Computed values

## jeppeite (Ti6K2O13), at the r²SCAN equilibrium geometry
PBE0 results
calculated least direct gap: 5.32 eV
measured: band gap 3.5 eV (powder)

## zinc blende ZnS [F-43m]
r2SCAN-L results
calculated least direct gap: 2.38 eV
measured: band gap 3.6 eV (sphalerite)

## Nb2Tl4S11 [P-1]
OFR2 results
calculated least direct gap: 1.27 eV

## powellite (MoCaO4), at the r²SCAN equilibrium geometry
QSGW with the vertex results
calculated least direct gap: 6.54 eV
measured: band gap 3.79 eV (tetragonal scheelite, powder, UV-vis diffuse reflectance)

## Rb2In2(Te4O10)(TeO3)2 [P-1], on the r2SCAN structure
r2SCAN0 results
calculated least direct gap: 5.40 eV

## Cu3SbSe3 [Pnma]
optB88-vdW results
calculated least direct gap: 0.67 eV

## Bi2ZnB2O7 [Pba2], on the r2SCAN structure
mTASK results
calculated least direct gap: 4.39 eV

## chalcopyrite AgAlSe2 [I-42d], on the r2SCAN structure
PBEsol-1/2 results
calculated least direct gap: 2.68 eV
measured: band gap 2.55 eV (chalcopyrite)

## GaSb-I
r2SCAN+rVV10, corrected for spin-orbit coupling results
calculated least direct gap: 0.30 eV
measured: band gap 0.72 eV (sphalerite, at Γ)

## orthorhombic ZnSb [Pbca]
HSE06 hybrid DFT results
calculated least direct gap: 0.95 eV

## InAgTe2 [I-42d], r2SCAN+rVV10 optimized structure
r2SCAN0 results
calculated least direct gap: 1.83 eV
measured: smallest direct gap 1.12 eV (300 K, absorption)

## NiDySb [F-43m]
vdW-DF3-opt2 results
remark: 4f levels left out
calculated least direct gap: 1.20 eV